Crystal  Symmetry  Case  Method  Result  expt.
MgBeSi2As4  I-4  -1% biaxial strain in the (001) plane  PBEsol  theoretical Eg (direct) 1.050 eV  -
Ca3BeN2O  P4/mmm, no. 123  -  PBEsol+U  theoretical Eg (direct) 1.341 eV  -
Al5P2As3  Imm2, no. 44  -  TASK  theoretical Eg (direct) 2.257 eV  -
MgZn2O3  P-3m1  +0.8% biaxial strain in the (0001) plane  DD-r²SCANH  theoretical Eg (direct) 4.156 eV  MgZn2O3 (alloy, P63mc): band gap 3.99 eV (film, optical transmission)
Ba3La4O9  R3, no. 146  -  GW (G0W0@PBEsol)  theoretical Eg (direct) 4.302 eV  -
C6H10O6  C2, no. 5  at 6 GPa  r²SCAN  theoretical Eg (direct) 4.467 eV  -
C8H10N2  P21/c  -  HISS  theoretical Eg (direct) 8.473 eV; harmonic mean of the directional hole effective masses 1.558 m_0  -
InSiTe3  P-31m, no. 162  +1% biaxial strain in the (0001) plane, other dimensions held  HSE06+D3  theoretical Eg (direct) 1.325 eV; E_strained − E_unstrained 1.935 meV atom⁻¹; mean in-plane stress (negative in compression) 0.973 GPa  -
monoclinic Cu2SiS3  -  -  HSE06  theoretical Eg (direct) 2.599 eV  band gap 2.56 eV (powder)
β-vanadium pentoxide  -  +3% uniaxial strain along [010]  r²SCAN+D3(BJ)  theoretical Eg (direct) 1.960 eV  unstrained V2O5 (Pmmn): smallest direct gap 2.3 eV (powder, diffuse reflectance)
Cd5MgSe4Te2  P3m1  -  HSE06  theoretical Eg (direct) 1.123 eV  -
LaLu2TaO7  Cmcm, no. 63  +1.5% biaxial strain in the (001) plane, other dimensions held  mBJ  theoretical Eg (direct) 4.672 eV  -
C9H7N5  P-1, no. 2  at 4.5 GPa  GW (G0W0@r²SCAN)  theoretical Eg (direct) 5.707 eV  -
CdAt2  P63mc  -  HSE06  theoretical Eg (direct) 2.187 eV  -
ZrSnS4  Imm2, no. 44  -  HSE06  theoretical Eg (direct) 1.739 eV  -
C9H5N  P-1, no. 2  -  HSE06+D3(BJ)  theoretical Eg (direct) 3.945 eV  -